Simulation summary

compound, symmetry, system, experimental value, theory, remark, result
Al₅GaSb₅As, "P1, triclinic", -, -, PET-OMAD-S+D3(BJ) (machine-learned potential), -, bulk modulus B 57 GPa
delafossite copper indium oxide, -, +3% [11̄00]/[112̄0] shear strain, -, r2SCAN+D3(BJ)+SOC, -, calculated band gap Eg 0.67 eV
D1a WNi₄, -, -1.5% (110) biaxial strain, -, AM05, -, average DOS within approximately ±0.2 eV of the Fermi level 0.892 states/eV per atom
Pd₅Pt, "P6̄2m, hexagonal", keeping the Pd₅Ni lattice, -, r2SCAN, -, average DOS within approximately ±0.2 eV of the Fermi level 2.049 states/eV per atom; G_VRH 42.82 GPa; Young's modulus (Voigt–Reuss–Hill average) 121.3 GPa; elastic modulus C11 311.7 GPa; elastic modulus C12 242.4 GPa; elastic modulus C13 182.6 GPa
Cu₂CrCl₆, "R3, rhombohedral", -, -, r2SCAN+D3(BJ), doubtful, spin polarisation in the vicinity of the Fermi level -73.98 %
C₆H₅FN₂O₂, "P2₁/c, monoclinic", -, "volume 9.74 Å³/atom (120 K, diffraction)", HSE06+D3, -, mean atomic volume 9.7 A^3/atom
Zr6AlCrO2, Amm2, at 4 GPa, -, PBEsol, -, mean atomic volume 16.0 A^3/atom
Nb₈Au, "I4/mmm, tetragonal", +1% (001) biaxial strain, -, HSE06, -, calculated band gap Eg 0.00 eV
BaCaMnCoO5, I4/mmm, -1% uniaxial strain along [001], -, PBEsol, doubtful, strain energy Es 0.549 meV atom⁻¹; longitudinal stress in uniaxial tension (+) or compression (−) -1.431 GPa
LiAl₂, "Fm3̄m, cubic", -, -, r2SCAN, -, mean atomic volume 17.6 A^3/atom
SrAgIn, "P6̄2m, hexagonal", -, -, LDA, doubtful: it includes the strain energy of another functional's geometry, ΔEf -0.39 eV per atom
Ag₃InP₂O₈, "C2/m, monoclinic", -, -, r2SCAN, -, "calculated direct gap Eg,dir 1.977 eV"
SnHg₂Zn₃S₆, "C2, monoclinic", -, -, PBEsol, -, calculated band gap Eg 0.00 eV
V₂CrSi₆, "C222, orthorhombic", +3% (100) biaxial strain, -, r2SCAN, -, average DOS within approximately ±0.2 eV of the Fermi level 0.597 states/eV per atom; mean in-plane stress σ∥ (positive = tensile) 12.81 GPa
Ta₄SnC₂As, "P6̄m2, hexagonal", +0.8% (0001) biaxial strain, -, HSE06, -, calculated band gap Eg 0.00 eV
silver aluminum telluride (AgAlTe₂), "I4̄2d, tetragonal", -3% (100) biaxial strain, -, r2SCAN, -, hole effective mass (harmonic mean over directions) 0.329 mₑ; strain energy Es 9.616 meV atom⁻¹; mean in-plane stress σ∥ (positive = tensile) -1.698 GPa